First-principles data

In2CdSnO4 in No. 25 | PBEsol | lattice constant a: 3.570 Å | b lattice parameter: 7.642 Å | lattice parameter c: 4.728 Å
chalcopyrite InGaP2 in I-42d, Sn substituting for Ga, 1 in 8 | PBEsol | lattice constant a: 5.726 Å | lattice parameter c: 11.26 Å | doped-site bond distance d_avg, averaged over the 4 nearest neighbours: 2.540 Å | relative variation of the volume per atom: 2.262 %
ordered W0.75Mo0.25S2 in No. 25, N on the S site (NS) (site 1 of 4), 1 in 16 | PBE+D3(BJ) | lattice constant a: 3.143 Å | b lattice parameter: 12.05 Å | lattice parameter c: 5.445 Å | doped-site bond distance d_avg, averaged over the 3 nearest neighbours: 2.003 Å | relative variation of the volume per atom: -1.304 %
HfMoN2 in P-6m2, B substituting for N, 1 in 18 | PBEsol | lattice constant a: 2.933 Å | lattice parameter c: 5.791 Å | doped-site bond distance d_avg, averaged over the 6 nearest neighbours: 2.251 Å | relative variation of the volume per atom: 0.741 %
rock-salt indium monoselenide, Cd on the In site (CdIn), 1 in 16 | PBE | lattice constant a: 5.906 Å | doped-site bond distance d_avg, averaged over the 6 nearest neighbours: 2.897 Å | relative variation of the volume per atom: -0.726 %
ordered Mg0.5Cd0.5Te in No. 160, P on the Te site (PTe) (next to 3 Cd and 1 Mg), under +0.75% of biaxial strain in the (0001) plane ({111} on the underlying cubic axes), 1 in 14 | PBEsol | lattice constant a: 4.613 Å | lattice parameter c: 21.90 Å | doped-site bond distance d_avg, averaged over the 4 nearest neighbours: 2.510 Å | relative variation of the volume per atom: -1.320 %
In3Ga2P3As2 in No. 8 | PBE | lattice constant a: 7.193 Å | b lattice parameter: 4.153 Å | lattice parameter c: 17.17 Å
SnBiSbTe4, I on the Te site (ITe) (next to 3 Bi and 3 Sn) in a sheet, 1 in 16 | PBE | lattice constant a: 4.460 Å | separation of the outermost nuclei along the surface normal: 11.23 Å | doped-site bond distance d_avg, averaged over the 6 nearest neighbours: 3.366 Å | per-atom area change ΔA/A0: 2.244 %
HfSSe in P3m1, Sb substituting for Hf, 1 in 9 | PBE+D3(BJ) | lattice constant a: 3.679 Å | lattice parameter c: 5.920 Å | doped-site bond distance d_avg, averaged over the 6 nearest neighbours: 2.683 Å | relative variation of the volume per atom: 1.101 %
ZrSiC2 in No. 160 | r²SCAN | lattice constant a: 3.309 Å | lattice parameter c: 16.90 Å | density: 4.456 g cm⁻³ | mean NN distance: 1.973 Å | shortest interatomic contact: 1.890 Å
tetracalcium trialuminate in No. 217, N on the O site (NO) (3-fold site), 3.85% N | PBEsol | lattice constant a: 8.805 Å | doped-site bond distance d_avg, averaged over the 2 nearest neighbours: 1.861 Å | relative variation of the volume per atom: 0.392 %
W2Pt3Au3 in No. 99 | PBE | lattice constant a: 3.968 Å | lattice parameter c: 8.416 Å | density: 19.35 g cm⁻³ | mean NN distance: 2.783 Å | average nearest-neighbor distance around W (CN = 12): 2.864 Å
Ba3AlNbO7 in No. 107 | PBEsol | lattice constant a: 3.980 Å | lattice parameter c: 21.87 Å
WMoN2 in P63/mmc | r²SCAN | lattice constant a: 2.838 Å | lattice parameter c: 11.51 Å
Cd2ZnS3 in No. 5 | PBEsol | lattice constant a: 12.68 Å | b lattice parameter: 5.649 Å | lattice parameter c: 8.012 Å | density: 4.719 g cm⁻³ | mean NN distance: 2.391 Å | angle between the a and c axes of the conventional cell: 108.7 °
Sc2GeSb2Se7 in No. 164, I on the Se site (ISe) (next to 6 Sb), 4.76% I | rev-vdW-DF2 | lattice constant a: 3.972 Å | lattice parameter c: 22.53 Å | doped-site bond distance d_avg, averaged over the 6 nearest neighbours: 3.214 Å | relative variation of the volume per atom: 1.359 %
half-Heusler TiPtSn in F-43m, V substituting for Ti, 1 in 8 | PBEsol | lattice constant a: 6.149 Å | doped-site bond distance d_avg, averaged over the 4 nearest neighbours: 2.656 Å | relative variation of the volume per atom: -0.270 %
RhPd in No. 123 | PBEsol | lattice constant a: 2.714 Å | lattice parameter c: 3.801 Å | density: 12.41 g cm⁻³ | mean NN distance: 2.701 Å | shortest interatomic contact: 2.701 Å
TiNbCo4 in No. 216 | PBE | lattice constant a: 6.678 Å
lanthanum tritelluride in No. 63 | PBE+D3(BJ) | lattice constant a: 4.382 Å | b lattice parameter: 26.01 Å | lattice parameter c: 4.371 Å | density: 6.957 g cm⁻³ | mean NN distance: 3.162 Å | mean layer spacing: 13.01 Å [measured: a = 4.404, c = 4.421 Å (single crystal, synchrotron X-ray diffraction, on the paper's own axes), density 6.88 g/cm³ (orthorhombic (pseudotetragonal))]
In2PAs in R3m, Sn substituting for As, 1 in 7 | PBE | lattice constant a: 4.300 Å | lattice parameter c: 21.35 Å | doped-site bond distance d_avg, averaged over the 4 nearest neighbours: 2.781 Å | relative variation of the volume per atom: 1.720 %
Ca2N in R-3m | PBEsol | lattice constant a: 3.562 Å | lattice parameter c: 19.05 Å | density: 2.241 g cm⁻³ | mean NN distance: 2.404 Å | shortest interatomic contact: 2.404 Å [measured: a = 3.624, c = 19.1 Å (powder diffraction)]
GaNbS2Se2 in No. 6 | r²SCAN+D3(BJ) | lattice constant a: 5.923 Å | b lattice parameter: 3.530 Å | lattice parameter c: 6.490 Å
NbSiC2 in P3m1, Ta substituting for Nb, 1 in 9 | PBEsol | lattice constant a: 3.195 Å | lattice parameter c: 5.500 Å | doped-site bond distance d_avg, averaged over the 4 nearest neighbours: 2.068 Å | relative variation of the volume per atom: 0.017 %